DFT (r2SCAN) run on PdBi [P2₁/c] finished: bulk modulus B0 = 98 GPa
r2SCAN+rVV10 run on Cs2NaInBi2 [Ibam] finished: bulk modulus B0 = 17 GPa
DFT (r2SCAN) run on Cs₂ZrO₃ [Cmcm] finished: bulk modulus B0 = 47 GPa
r2SCAN+rVV10 run on half-Heusler LiMgBi [F-43m] finished: bulk modulus B0 = 36 GPa
DFT (r2SCAN) run on LiTiIrAl [F-43m] finished: bulk modulus B0 = 153 GPa
DFT (r2SCAN) run on Lu₂CoAl₃ [P6₃/mmc] finished: bulk modulus B0 = 97 GPa
DFT (r2SCAN) run on La₂Sn₂O₇ [P2₁/c] finished: bulk modulus B0 = 51 GPa [experiment: La2Sn2O7 (Fd-3m): bulk modulus 190 GPa (polycrystal, ultrasonic resonance)]
r2SCAN+U run on SrLaFeSnO₆ [P2₁] finished: bulk modulus B0 = 167 GPa
r2SCAN+U run on Cu3(PO4)2 [P-1] finished: bulk modulus B0 = 94 GPa
DFT (r2SCAN) run on CaAl2O4 [P21] finished: bulk modulus B0 = 86 GPa
DFT (r2SCAN) run on Zr₄Co₂N [Fd-3m] finished: bulk modulus B0 = 153 GPa
DFT-PBEsol run on V2GaN [P63/mmc] finished: bulk modulus B0 = 190 GPa
DFT (r2SCAN) run on InAl₃N₄ [Cm] finished: bulk modulus B0 = 189 GPa
DFT (r2SCAN) run on Ti₄Rh₃ [I4/mmm] finished: bulk modulus B0 = 187 GPa
DFT (r2SCAN) run on Sr₂CuCoN₂ [P4₂/mnm] finished: bulk modulus B0 = 93 GPa
r2SCAN+rVV10 run on KTbCdTe3 [Cmcm] finished: bulk modulus B0 = 23 GPa
r2SCAN+rVV10 run on NaHf3S6 [C2/m] finished: bulk modulus B0 = 37 GPa
DFT (r2SCAN) run on Cd5SeS4 [R3m] finished: bulk modulus B0 = 58 GPa
DFT (r2SCAN) run on Sc5SbSe4 [Immm] finished: bulk modulus B0 = 83 GPa
r2SCAN+rVV10 run on SrAg2GeSe4 [I222] finished: bulk modulus B0 = 45 GPa
DFT (r2SCAN) run on Na₂HgSiTe₄ [I-42m] finished: bulk modulus B0 = 23 GPa
DFT (r2SCAN) run on Ti6Zn5In [P4/mmm] finished: bulk modulus B0 = 121 GPa
DFT (r2SCAN) run on wurtz-stannite Cu₂MgSiSe₄ finished: bulk modulus B0 = 65 GPa
DFT (r2SCAN) run on ScFeAl [Amm2] finished: bulk modulus B0 = 103 GPa
DFT (r2SCAN) run on VFe₃Si₂ [C2/m] finished: bulk modulus B0 = 231 GPa
r2SCAN+rVV10 run on CrVO4-type InPO₄ finished: bulk modulus B0 = 104 GPa [experiment: bulk modulus 97 GPa (powder, synchrotron XRD in a diamond anvil cell)]
DFT (r2SCAN) run on Ba₂NbO₄ [I4/mmm] finished: bulk modulus B0 = 122 GPa
DFT (r2SCAN) run on Ag₂Au₈In [C2/m] finished: bulk modulus B0 = 123 GPa
DFT (r2SCAN) run on cubic perovskite LaAlO₃ finished: bulk modulus B0 = 212 GPa [experiment: LaAlO3 (R-3c): bulk modulus 190 GPa]
DFT (r2SCAN) run on RuP [P2₁/c] finished: bulk modulus B0 = 209 GPa
DFT (r2SCAN) run on Ge₄Te₃S [R3m] finished: bulk modulus B0 = 31 GPa
DFT (r2SCAN) run on orthorhombic TbMnO₃ finished: bulk modulus B0 = 174 GPa [experiment: bulk modulus 188 GPa (orthorhombic, 298 K, Birch-Murnaghan fit, K0' free, high-pressure synchrotron XRD)]